Simulation summary

At the r2SCAN level, Sr2IrZnGe6 (No. 99) shows a magnetic moment per atom of 0.00 μB/atom.
According to HSE06, Ag2GaBSe4 (I-4) has a magnetic moment per atom of 0.00 μB/atom.
As measured, ScAl2 (Fd-3m) has a formation enthalpy of -141.6 kJ/mol (reaction calorimetry). According to r2SCAN, MgCu2-type ScAl2 has a formation energy per atom of -0.53 eV atom⁻¹.
When FeSn (P6/mmm) is measured, the volume is 18.15 Å³/atom (diffraction). At the r2SCAN level, hexagonal FeSn shows an average volume per atom of 18.3 Å³/atom.
According to HSE06, Cs2K2Cd3O5 (No. 2) has an average volume per atom of 20.6 Å³/atom.
At the r²SCAN+rVV10 level, the (105) face of Na3Cd4 (No. 71) (remark: perhaps lowered by a distortion) shows a surface energy of 0.41 J m⁻².
According to HSE06, MgGa2SiN4 (Pmn21) has a theoretical minimum direct band gap of 4.57 eV.
According to r²SCAN+DMFT at 600 K with a fixed double counting, TbFeSi (No. 129) has a relative change in resistivity for a tenfold reduction in the assumed scattering rate of 70 %.
According to r²SCAN+rVV10, the (101) surface of ZnTa2O6 (P42/mnm) has a surface energy of 1.47 J m⁻².
At the DD-r²SCANH with spin-orbit coupling level, HfO2 (No. 29) shows a difference between the lowest direct and fundamental band gaps (E_dir − E_g) in DD-r2SCANH of 0.28 eV.
According to AMSET without the carriers' screening of phonons (r²SCAN's bands fitted to HSE06's, with spin-orbit coupling), ZnGa2GeN4 (I-42m) has a fraction of electron scattering due to polar phonons in the pure crystal at 900 K of 97 %, a best-to-worst-axis S²σ ratio at 900 K from AMSET, at the electron concentration that maximizes the best-axis S²σ of 1.0, a maximum n-type power factor along the best axis at 900 K (AMSET) of 5.1 μW/(cm K²), a σ (AMSET, n_e = 10¹⁹ cm⁻³, T = 900 K) of 84 S/cm and an AMSET-calculated mobility at 900 K for an electron concentration of 10¹⁹ cm⁻³ of 53 cm² V⁻¹ s⁻¹.
At the HSEsol level, Li2MgGeTe4 (I-4) (remark: without LO-TO splitting) shows a top zone-centre optical mode of 342 cm^-1.
At the r2SCAN level, Ti3GeO8 (No. 121) shows an ion-clamped dielectric constant (r²SCAN) of 6.58.
According to r²SCAN0, of the electrons alone, at long wavelengths, Sr2HfO4 (No. 138) has a Δn of 0.001 and a real part of the refractive index of 1.856.
Measurements on PbTi3O7 (P21/m) find a density of 5790 kg/m³ (monoclinic). At the r2SCAN level, PbTi3O7 (No. 11) shows a crystallographic density D_x of 5.74 g cm⁻³, an energy relative to competing phases of -8 meV/atom and a cohesive energy per atom of 6.32 eV atom⁻¹.
At the r²SCAN, for one domain at 0 K level, defect chalcopyrite ZnGa2Te4 (No. 82) shows a magnitude of the longitudinal piezoelectric coefficient d_33 along c of 0.0 pC/N.